Calculated properties

We ran TM on TiV2C2 (R-3m) and found that its cell volume per atom is 10.5 Å³/atom. We ran r²SCAN+rVV10 on GaS (gallium sulfide) (R-3m) and found that its cell volume per atom is 21.6 Å³/atom. In experiments on GaS (P63/mmc), the volume is 21.57 Å³/atom (diffraction). We ran LDA on RbK3Zn2As2H2 (Pm) (uniaxially strained by -3.6% along [001]) and found that its cell volume per atom is 23.8 Å³/atom. When Sn3Ge5 (tin germanide) (Cm) is calculated with GFN1-xTB (tight binding), the cell volume per atom is 27.2 Å³/atom. When beta-HfMo2O8 (C2/c) (-1.5% uniaxial strain along [100]) is calculated with r2SCAN, the cell volume per atom is 12.9 Å³/atom. When Mg2SeTe (R-3m) is calculated with PET-OMat-S (machine-learned potential), the cell volume per atom is 23.8 Å³/atom. When β-V2O5 (+1.2% (001) biaxial strain) is calculated with LDA, the cell volume per atom is 10.9 Å³/atom. In the lab, unstrained V2O5 (Pmmn) shows a volume of 12.65 Å³/atom (diffraction). We ran Hartree-Fock on Ga3AlAs2Sb2 (R3m) and found that its cell volume per atom is 26.9 Å³/atom. We ran HSE06 on CdZn3Se2Te2 (Cm) and found that its cell volume per atom is 27.5 Å³/atom. We ran r2SCAN on InGa3N3As (Cm) and found that its cell volume per atom is 14.7 Å³/atom. We ran PET-OMAD-S (machine-learned potential) on Zr2Zn (I4/mmm) and found that its cell volume per atom is 19.7 Å³/atom. When the Mo-Ir-Ni compound Mo2IrNi (Cmmm) is calculated with MACE-MPA-0 (machine-learned potential), the cell volume per atom is 14.1 Å³/atom. We ran HSE06 on Mg4CoPt3Sb4 (P-43m) and found that its cell volume per atom is 20.0 Å³/atom. When Pb2ClF5 (I4mm) is calculated with SCAN0, the cell volume per atom is 24.0 Å³/atom. When Lu2S3 (lutetium sulfide) (R-3) is calculated with HSE06, the cell volume per atom is 24.9 Å³/atom. We ran r2SCAN on V5Si (Cmmm) and found that its cell volume per atom is 13.0 Å³/atom. We ran r²SCAN+SOC on MgAg2SnSe3Te (Cm) and found that its cell volume per atom is 28.9 Å³/atom. We ran PBEsol on Ti3IrCuIn3 (P-6) and found that its cell volume per atom is 17.2 Å³/atom. We ran SevenNet-l3i5 (machine-learned potential) on the Ca-Mg-Ga compound CaMgGa2 (Fm-3m) and found that its cell volume per atom is 21.3 Å³/atom. When Pb3PtS7Te (R3m) is calculated with rev-vdW-DF2, the cell volume per atom is 26.8 Å³/atom. We ran r2SCAN on Li5NBr2 (Immm) (at p = 12 GPa) and found that its cell volume per atom is 13.3 Å³/atom. We ran SCAN on GaBAs2 (P3m1) (+1.2% (0001) biaxial strain) and found that its cell volume per atom is 18.3 Å³/atom. We ran vdW-DF2 on Al2PSb (R3m) and found that its cell volume per atom is 26.6 Å³/atom. When Cs2CdS2 (cesium cadmium sulfide) (Ibam) (+0.8% (010) biaxial strain) is calculated with LDA, the cell volume per atom is 32.9 Å³/atom. We ran LDA on GaBPSb (I212121) and found that its cell volume per atom is 18.3 Å³/atom. When CaZn5P4 (calcium zinc phosphide) (P-3m1) is calculated with PBEsol, the cell volume per atom is 17.4 Å³/atom. We ran LDA on Hg5Se4Te (R3m) (-1.2% uniaxial strain along [0001]) and found that its cell volume per atom is 29.3 Å³/atom. When In2GaN3 (indium gallium nitride) (P3m1) is calculated with PBEsol, the cell volume per atom is 14.1 Å³/atom. We ran r2SCAN on TeSeO6 (R-3) ((1+1) SL) and found that its cell volume per atom is 10.4 Å³/atom. When the Nb-Ni compound Nb5Ni (Cmmm) (-2% (001) biaxial strain) is calculated with HSE06, the cell volume per atom is 16.3 Å³/atom. In experiments on unstrained Nb5Ni (Fd-3m), the volume is 16.44 Å³/atom (diffraction). When K2PdO2 (potassium palladium oxide) (Immm) is calculated with r2SCAN, the cell volume per atom is 16.2 Å³/atom. We ran rSCAN on Hf2NbGe (hafnium niobium germanide) (P4/mmm) and found that its cell volume per atom is 18.8 Å³/atom.